Calculated properties

formula  symmetry  system  expt.  functional  remark  result
MoSTe  P63mc  -  -  LDA  -  volume 20.1 Å³/atom
strontium manganese oxide (Sr3Mn2O7)  I4/mmm  -  -  r2SCAN  -  volume 12.1 Å³/atom
SiZrO4  I-4m2  -3.6% biaxial strain in the (001) plane  -  PBE  -  softest optical mode frequency at q = 0 (negative if unstable) 168.8 1/cm
O4SeSn  Cmmm  -  -  PET-OMAD-S (machine-learned potential)  -  volume 11.9 Å³/atom
sodium manganese aluminum fluoride (NaMnAlF6)  P321  -  -  r2SCAN  -  net magnetic moment μ 0.56 μB per atom
iron indium boride (Fe21In2B6)  Fm-3m  -  -  PBE  -  volume 10.7 Å³/atom
Ni2AsI  R3m  -  -  MS2  -  density of states N(E) averaged over approximately EF ± 0.2 eV 0.940 states/eV per atom; mean Fermi speed 4.031 10⁵ m/s
niobium sulfide (NbS2)  P63/mmc  -  -  GFN1-xTB (tight binding)  -  density of states N(E) averaged over approximately EF ± 0.2 eV 1.387 states/eV per atom
GeN2Zn  R-3m  -  -  PBE+D3(BJ)  -  softest optical mode frequency at q = 0 (negative if unstable) 99.58 1/cm
barium lanthanum titanium oxide (BaLa2TiO6)  R32  -  -  LDA  -  volume 16.8 Å³/atom
HgCl  I4/mmm  -  formation enthalpy -0.68721 eV/atom (298 K)  PET-MAD-S 1.6 (machine-learned potential)  doubtful: it includes the strain energy of another functional's geometry  formation enthalpy -0.71 eV/atom
antifluorite Mg2Sn  Fm-3m  under an applied pressure of 2 GPa  Mg2Sn (Fm-3m) at ambient pressure: smallest direct gap 1.2 eV  GW (G0W0 from PBE)  -  calculated Eg^dir 2.215 eV
fcc Cu  -  -  volume 11.81 Å³/atom (diffraction)  LDA  -  volume 10.8 Å³/atom
ScCo4Si  P-6m2  +2.4% biaxial strain in the (0001) plane  -  PET-OMat-S (machine-learned potential)  -  elastic strain energy 10.10 meV/atom; mean in-plane stress σ∥ (positive = tensile) 5.047 GPa
cesium potassium niobium oxide (CsKNb2O6)  P4/mmm  -  -  MACE-MPA-0 (machine-learned potential)  -  VRH shear modulus G 100.6 GPa; aggregate Young's modulus Y (VRH) 249.2 GPa; elastic tensor component C11 291.2 GPa; elastic tensor component C12 103.9 GPa; elastic tensor component C13 80.32 GPa; elastic tensor component C33 314.5 GPa
Bi3GeS7Sb  P3m1  -  -  HSE06@PBE  -  calculated Eg^dir 1.121 eV
AsIn3P2  P3m1  biaxially strained by +2% in the (0001) plane  -  PBE+D3  -  elastic strain energy 8.097 meV/atom; mean in-plane stress σ∥ (positive = tensile) 2.345 GPa
AlBIn2Sb4  P-4m2  -  -  MACE-MPA-0 (machine-learned potential)  without LO-TO splitting  highest phonon wavenumber at q = 0 (without LO–TO splitting) 374 1/cm
zinc blende AlP  -  biaxially strained by +2.4% in the (110) plane  -  LDA  -  elastic strain energy 12.64 meV/atom; mean in-plane stress σ∥ (positive = tensile) 4.176 GPa
titanium niobium tantalum silicide (Ti2NbTaSi4)  Pmmm  -  -  PET-OMat-S (machine-learned potential)  without LO-TO splitting  highest phonon wavenumber at q = 0 (without LO–TO splitting) 384 1/cm
LaTaSe4  Cmc21  -  -  r2SCAN  -  calculated Eg^dir 0.355 eV
Ti2HfC3  I4/mmm  -  -  PBEsol  -  density of states N(E) averaged over approximately EF ± 0.2 eV 0.142 states/eV per atom; VRH shear modulus G 184.2 GPa; aggregate Young's modulus Y (VRH) 445.8 GPa; elastic tensor component C11 498.6 GPa; elastic tensor component C12 155.8 GPa; elastic tensor component C13 112.4 GPa
cobalt nickel silicide (CoNi3Si8)  Cmmm  biaxially strained by +3% in the (001) plane  -  MACE-MPA-0 (machine-learned potential)  -  volume 13.7 Å³/atom
C2GeSi  R3m  under an applied pressure of 1.5 GPa  -  GFN1-xTB (tight binding)  -  volume 12.8 Å³/atom